Computed values

- MgTa₂Zr (space group P4mm, No. 99): PET-MAD-S 1.6 (machine-learned potential) (remark: without LO-TO splitting) highest zone-center phonon frequency 237 cm-1
- TaW2Mo (space group Immm), at 8 GPa: hybrid DFT (HSE06) (remark: without LO-TO splitting) highest zone-center phonon frequency 272 cm-1
- LiLu₂RuO₆ (space group P2₁/c, No. 14), -1.6% uniaxial strain parallel to [010]: PET-OMat-S (machine-learned potential) (remark: without LO-TO splitting) highest zone-center phonon frequency 663 cm-1
- MgZr₂Ti (space group P4/mmm, No. 123): optB88-vdW (remark: without LO-TO splitting) highest zone-center phonon frequency 246 cm-1
- HfSeH₂ (space group R3m, No. 160): rev-vdW-DF2 (remark: without LO-TO splitting) highest zone-center phonon frequency 1413 cm-1
- ZrAgAl (space group P6̄m2, No. 187), -0.75% uniaxial strain parallel to [0001]: hybrid DFT (HSE06) (remark: without LO-TO splitting) highest zone-center phonon frequency 302 cm-1
- ScCo4Zn (space group F-43m): DFT (PBEsol) (remark: without LO-TO splitting) highest zone-center phonon frequency 379 cm-1
- Cu₂ZnGeS₃Te (space group Cm, No. 8), sheared by +4.5% between the [001] and [010] axes: hybrid DFT (HSE06) (remark: without LO-TO splitting) highest zone-center phonon frequency 370 cm-1
- WMo₂ (space group P1̄, No. 2), +3% biaxial (010) strain at constant perpendicular cell length: DFT (PBEsol) (remark: without LO-TO splitting) highest zone-center phonon frequency 236 cm-1
- WZrGe₂ (space group P6̄m2, No. 187): PET-OMAD-S (machine-learned potential) (remark: doubtful: it relaxed to a cell whose proportions differ from the given one's by over 8%; without LO-TO splitting) highest zone-center phonon frequency 300 cm-1
- SnGeO₂ (space group P4mm, No. 99): rVV10 (remark: without LO-TO splitting) highest zone-center phonon frequency 445 cm-1
- SrAgIn (space group Imm2, No. 44), -2.25% biaxial (001) strain at constant perpendicular cell length: PET-OMAD-S (machine-learned potential) (remark: without LO-TO splitting) highest zone-center phonon frequency 150 cm-1
- zinc-blende SiGe (space group F-43m): DFT (r2SCAN) (remark: without LO-TO splitting) highest zone-center phonon frequency 416 cm-1; vs expt.: Si0.5Ge0.5 (diamond-type random alloy, Fd-3m): highest zone-centre phonon 490 cm⁻¹ (film, 300 K, Raman scattering)
- Pd₂AuIn₄ (space group C2/m, No. 12), sheared by +1.5% between the [010] and [001] axes: MACE-MPA-0 (machine-learned potential) (remark: without LO-TO splitting) highest zone-center phonon frequency 147 cm-1
- W₃Mo₅ (space group P4/mmm, No. 123), constrained to the W₃Cr₅ lattice: DFT (r2SCAN) (remark: without LO-TO splitting) highest zone-center phonon frequency 330 cm-1
- B2 RhAl (space group Pm3̄m, No. 221): hybrid DFT (HSE06) (remark: without LO-TO splitting) highest zone-center phonon frequency 284 cm-1